Calculated properties

We ran r²SCAN+rVV10 on LiAuSe (Cmme) (remark: without LO-TO splitting) and found that its ω_max(Γ) is 348 cm⁻¹. We ran r²SCAN with spin-orbit coupling on CH3NH3SnBr3 (Pm) and found that its r2SCAN Rashba coefficient α_R at the CBM is 1.47 eV Å, its r2SCAN-calculated Rashba SOC parameter α of the VB edge is 0.92 eV Å and its valley splitting at the valence band maximum (r2SCAN) is 0.000 meV. We ran r2SCAN meta-GGA on CeFeSi2 (P21/m) and found that its formation energy per atom is -0.59 eV atom⁻¹. When C3SeBr (C2/c) is calculated with PBE+D3, the mean atomic volume is 18.0 Å3/atom. When PdSnS (R3) is calculated with HSE06 hybrid DFT, the calculated band-gap energy is 0.50 eV. When PdSbAs (P213) is calculated with r2SCAN meta-GGA, the hyperbolic bandwidth is 0.00 eV, the CIELAB chroma is 1, the lightness in CIE L*a*b* colour space is 82, the CIE a* is 1, the yellowness (b*) is 0.00 and the smallest principal plasma frequency ħω_p is 2.55 eV. When KTl2 (Fd-3m) (compare: structure) is calculated with RPBE, the volume V from the Hammer–Hansen–Nørskov functional (RPBE) is 40.37 Å3/atom and the RPBE enthalpy of formation ΔH_f at 0 K is -0.067 eV atom⁻¹. When Li3AlW2O9 (P3c1) is calculated with HSE06 hybrid DFT, the calculated band-gap energy is 4.40 eV. When Li4ZnWN4 (Pmmn) (temperature: 300) is calculated with Boltzmann equation in r²SCAN, the directionally averaged lattice contribution to the thermal conductivity at 300 K (DFT, r2SCAN) is 9.9 W/(m·K), the worst-direction phonon thermal conductivity k_ph at 300 K (Boltzmann transport, r2SCAN) is 7.29 W/(m·K), the lattice thermal conductivity anisotropy ratio κ_max/κ_min at 300 K (BTE, r2SCAN) is 1.59, the average relative linewidth ⟨Γ/ω⟩ at 300 K from the r2SCAN phonon Boltzmann equation is 1.7 % and the ratio of coherence conductivity κ_c to total lattice thermal conductivity κ_L at 300 K (BTE with the r2SCAN functional) is 3 %. When CoRhAl2 (Fm-3m) is calculated with r2SCAN meta-GGA, the magnetic moment per atom is 0.00 μB per atom. When Zn2P2Se6 (P-31c) is calculated with HSE06+D3, the magnetic moment per atom is 0.00 μB per atom. When LiSb2O3I (P321) is calculated with r²SCAN+rVV10, the mean atomic volume is 21.2 Å3/atom. As measured, (PCl4)(TeCl5) (Ima2) has a volume of 28.65 Å³/atom (diffraction). We ran r²SCAN+D4 on (PCl4)(TeCl5) (P4/n) and found that its mean atomic volume is 29.1 Å3/atom. When RbK2As (Fm-3m) is calculated with r²SCAN+rVV10, the mean atomic volume is 32.8 Å3/atom. When cuprite-type Pd2O is calculated with HSE06 with spin-orbit coupling, the energy gap E_g from HSE06 with spin-orbit interaction is 0.00 eV and the topological gap (HSE06) is 0.00 eV. When CsBOS (Cmc21) is calculated with r²SCAN+rVV10, the mean atomic volume is 24.7 Å3/atom.